DFT-PBEsol predicts that Ca₅Si₃ (I4/mcm, tetragonal) has a volume of 26.1 Å³ per atom. Experimentally, it has a volume of 27.13 Å³/atom (diffraction).
DFT-PBE gives SmMn₆Ge₆ (P6/mmm, hexagonal) a volume of 14.8 Å³ per atom.
DFT-PBE predicts that Os₂InZn₄Ga (R3̄m, rhombohedral) has a volume of 15.3 Å³ per atom.
MACE-MPA-0+D3(BJ) (machine-learned potential) predicts that lonsdaleite Ge (-2.4% biaxial strain in the (10-10) plane) has a volume of 22.3 Å³ per atom. In the lab, unstrained Ge (Fd-3m) shows a volume of 22.63 Å³/atom (diffraction).
DFT-PBEsol predicts that Y5Pt2Bi (I4/mcm) has a volume of 25.3 Å³ per atom.
DFT (LDA) gives Y₆AlC₂Pb (P4/mmm, tetragonal) (-2% biaxial strain in the (001) plane) a volume of 21.4 Å³ per atom.
DFT-PBE predicts that La4Ga2N5 (C2/m) has a volume of 18.2 Å³ per atom.
MACE-MPA-0 (machine-learned potential) gives Nb₄CN₃ (Pmm2, orthorhombic) a volume of 11.1 Å³ per atom.